Calculated properties

We ran r2SCAN+rVV10 on the P_O defect (next to 1 Ru) in layered perovskite Sr₂RuO₄ (#139) (1 in 20) and found that its DOS near EF (about ±0.4 eV) is 0.569 states/eV per atom.

We ran MS1 on the (010) face of Fe₃Si₄ (#12) (3.6 Å film) (remark: doubtful: it includes the strain energy of another functional's geometry) and found that its specific surface energy is 1.8 J m⁻².

When ZrRuCoAl (Imm2) is calculated with r2SCAN+rVV10, the calculated band gap is 0.0 eV.

When CuSn4 (Ccce) is calculated with MACE-MPA-0 (machine-learned potential), the arithmetic mean of the Voigt and Reuss shear moduli is 9.48 GPa, the Young's modulus E in the Hill approximation is 26.71 GPa, the highest phonon frequency at q = 0 for the cell used in the calculation is 136.0 cm-1, the Hill-averaged Poisson ratio is 0.409, the isotropic aggregate VP is 2.915 km s⁻¹ and the vt (polycrystal) is 1.143 km s⁻¹.

When a neutral Cs interstitial in Cs2SeS2 (Cmc21) (40-atom cell, from the pure elements) is calculated with mBEEF (remark: doubtful: it includes the strain energy of another functional's geometry), the formation energy E_f is 1.5 eV.

When the (110) face of half-Heusler GdPdBi (11.8 Å film) is calculated with HSE06, the WF is 3.5 eV.

When undoped SnS1.6Se0.4 (alloy, P-3m1) is measured, the optical gap is 1.9 eV (300 K, piezoreflectance). When the Se_S⁰ defect (site 1 of 4) in Sn₅S₈Se₂ (#164) (45-atom cell) is calculated with HSE06+D3(BJ), the calculated largest Eg near the Fermi energy is 1.531 eV and the calculated energy gap between occupied and unoccupied states is 1.531 eV.

When the Mo_Ti defect (5-fold site) in Ti₄N₃ (#65) (1 in 16) is calculated with HSE06, the DOS near EF (about ±0.4 eV) is 0.356 states/eV per atom.